{"compound": "ordered Zr0.25Hf0.75Si2", "space_group": "C222", "method": "DFT (PBE)", "remark": "doubtful: it includes the strain energy of another functional's geometry", "E_f [eV per atom]": -0.53}
{"compound": "Pd5GaAs", "space_group": "P4/mmm", "system": "+0.5% uniaxial strain parallel to [110]", "method": "DFT (PBEsol)", "N(E) within ~0.2 eV of EF [states/eV per atom]": 0.126, "energy relative to the unstrained structure [meV atom⁻¹]": 0.221, "uniaxial stress (tension positive) [GPa]": 1.012}
{"compound": "GeHfO4", "space_group": "P312", "experiment": "GeHfO4 (I41/a): volume = 10.34 Å³/atom (diffraction)", "method": "r2SCAN meta-GGA", "volume per atom [Å³ per atom]": 25.1}
{"compound": "InBTeF4", "space_group": "F-43m", "system": "in the unit cell of InBSeF4", "method": "DFT (PBE)", "mean nearest-neighbor separation [angstrom]": 1.889, "mean distance between the tellurium site and the 20 closest atoms [angstrom]": 3.106}
{"compound": "La2GeBr2", "space_group": "R-3m", "method": "rev-vdW-DF2", "E_f [eV per atom]": -1.68}
{"compound": "SnCd3Br8", "space_group": "P-6m2", "system": "on the lattice of SnGe3Br8", "method": "rev-vdW-DF2", "theoretical minimum vertical band gap [eV]": 1.797}
{"compound": "InGaSe3", "space_group": "R-3c", "method": "DFT (PBE)", "ρ [g/cm^3]": 5.694, "mean nearest-neighbor separation [angstrom]": 2.604, "lattice parameter a [angstrom]": 6.901, "c [angstrom]": 17.88, "mean distance between the gallium site and the 6 closest atoms [angstrom]": 2.630}
{"compound": "Bi-I", "system": "-3% uniaxial strain parallel to [1-100]", "experiment": "unstrained Bi (R-3m): volume = 35.39 Å³/atom (diffraction)", "method": "AM05", "volume per atom [Å³ per atom]": 34.5}
{"compound": "ScNbGe4", "space_group": "F222", "system": "in the unit cell of ScNbSi4", "method": "DFT (PBE)", "theoretical VBM–CBM gap [eV]": 0.00}
{"compound": "MnFe2Pt3", "space_group": "P4/mmm", "method": "DFT (PBE)", "N(E) within ~0.2 eV of EF [states/eV per atom]": 0.688, "spin polarization P close to the Fermi level [%]": -37.04, "max. atomic spin moment ms [μ_B]": 3.687}
{"compound": "ordered Ge0.125Si0.875C", "space_group": "P3m1", "method": "DFT (PBEsol)", "theoretical VBM–CBM gap [eV]": 1.86}
{"compound": "GaAl6NAs6", "space_group": "Imm2", "method": "PBE+D3", "electron band mass [m₀]": 0.11}
{"compound": "PbSi3C4", "space_group": "P3m1", "system": "uniaxial [11-20] strain of +1.5%, laterally clamped", "method": "DFT (PBE)", "theoretical minimum vertical band gap [eV]": 1.006}
{"compound": "Ga5InN6", "space_group": "R3", "method": "DFT-LDA", "remark": "doubtful: it includes the strain energy of another functional's geometry", "E_f [eV per atom]": -0.83}
{"compound": "ordered Sc0.5In0.5N", "space_group": "R-3m", "system": "(0001)-plane biaxial strain: +0.8%", "method": "DFT (PBEsol)", "energy relative to the unstrained structure [meV atom⁻¹]": 2.045, "mean in-plane stress (negative in compression) [GPa]": 3.428}
{"compound": "cubic perovskite PbSnO3", "system": "at 3 GPa", "experiment": "PbSnO3 (Fd-3m) at ambient pressure: band gap = 2.8 eV (powder, UV-vis diffuse reflectance)", "method": "HSE06 hybrid DFT", "theoretical minimum vertical band gap [eV]": 4.117}
{"compound": "Ti8Al4CN3", "space_group": "P2/m", "system": "(001)-plane biaxial strain: +2%", "method": "PET-OMAD-S (machine-learned potential)", "volume per atom [Å³ per atom]": 13.4}
{"compound": "ordered Ga0.5Al0.5As", "space_group": "P3m1", "method": "DFT (PBEsol)", "remark": "doubtful", "static k value": 13.4}
{"compound": "CsOs2S6", "space_group": "Fd-3m", "method": "DFT (PBE)", "E_f [eV per atom]": -0.10}
{"compound": "MoReS2Te2", "space_group": "P3m1", "system": "+1.5% biaxial strain in the (0001) plane", "method": "PBE+D3(BJ)", "strain perpendicular to the (0001) plane [%]": -1.146}
{"compound": "Mg4HfSiO8", "space_group": "C2/m", "system": "at 16 GPa", "method": "DFT (PBE)", "remark": "doubtful", "hole effective mass mh* harmonically averaged over directions [m₀]": 3.576}
{"compound": "Cu2S", "space_group": "Pn-3m", "experiment": "Cu2S (P21/c): band gap = 1.2 eV (p-type)", "method": "revPBE", "theoretical VBM–CBM gap [eV]": 1.82}
{"compound": "YIn2N3", "space_group": "P-3m1", "method": "DFT (PBE)", "single-crystal elastic constant C33 [GPa]": 293.1, "single-crystal elastic constant C44 [GPa]": 70.32, "VRH Poisson's ratio": 0.273, "longitudinal acoustic velocity (polycrystalline average) [km/s]": 6.040, "polycrystalline shear wave velocity [km/s]": 3.378, "Debye temperature derived from elastic moduli [K]": 469.0}
{"compound": "CdTiPAs", "space_group": "R3m", "system": "+2% biaxial strain in the (0001) plane", "method": "DFT (PBE)", "theoretical minimum vertical band gap [eV]": 1.006}
{"compound": "Cu", "experiment": "volume = 11.60 Å³/atom (diffraction)", "method": "PET-MAD-S 1.6 (machine-learned potential)", "volume per atom [Å³ per atom]": 11.5}
{"compound": "ordered W0.75Mo0.25", "space_group": "P2/m", "system": "+1.5% uniaxial strain parallel to [100]", "method": "DFT (PBEsol)", "first-shell W bond distance (max.) [angstrom]": 2.778, "mean strain normal to the load axis [%]": -0.440}
{"compound": "SnGeSb4Te8", "space_group": "C2/m", "system": "+1% biaxial strain in the (100) plane", "method": "rev-vdW-DF2", "volume per atom [Å³ per atom]": 32.1}
{"compound": "MoReS4", "system": "sheet", "method": "DFT (PBEsol)", "work function [eV]": 4.44}
{"compound": "MnFeCo3Ni3", "space_group": "P4mm", "method": "MEAM (force field)", "remark": "without LO-TO splitting", "maximum zone-center phonon frequency (no LO-TO splitting) [1/cm]": 292}
{"compound": "argutite (GeO2)", "experiment": "band gap = 4.68 eV (rutile, 10 K, optical absorption)", "method": "HSE06 hybrid DFT", "theoretical VBM–CBM gap [eV]": 3.11}
{"compound": "MoCrTe4", "space_group": "P-6m2", "system": "+1.5% shear strain between [11-20] and [1-100]", "method": "rev-vdW-DF2", "N(E) within ~0.2 eV of EF [states/eV per atom]": 0.410, "spin polarization P close to the Fermi level [%]": 67.39, "max. atomic spin moment ms [μ_B]": 2.309, "energy relative to the unstrained structure [meV atom⁻¹]": 0.527, "stress in shear [GPa]": 0.467}
{"compound": "InHgAsS3", "space_group": "Cc", "system": "(001)-plane biaxial strain: -0.75%", "method": "r2SCAN meta-GGA", "theoretical minimum vertical band gap [eV]": 1.078}